First-principles data

PET-OMat-S (machine-learned potential) gives TaNb2Ni2Al7 (space group Cm) (remark: without LO-TO splitting) an ω_max(Γ) of 391 cm^-1. EAM (force field) gives CoTiAl6 (space group P-6m2) (remark: doubtful: it relaxed to a cell whose proportions differ from the given one's by over 8%; without LO-TO splitting) an ω_max(Γ) of 292 cm^-1. PBEsol gives monoclinic calcium metaniobate (CaNb2O6) (space group C2/m, monoclinic) (remark: without LO-TO splitting) an ω_max(Γ) of 850 cm^-1. As measured, CaNb2O6 (Pbcn) has a highest zone-centre phonon of 904 cm⁻¹ (powder, FT-Raman at room temperature). PBEsol gives cubic Li9NTe3 (space group Pm-3m, cubic) (remark: without LO-TO splitting) an ω_max(Γ) of 500 cm^-1.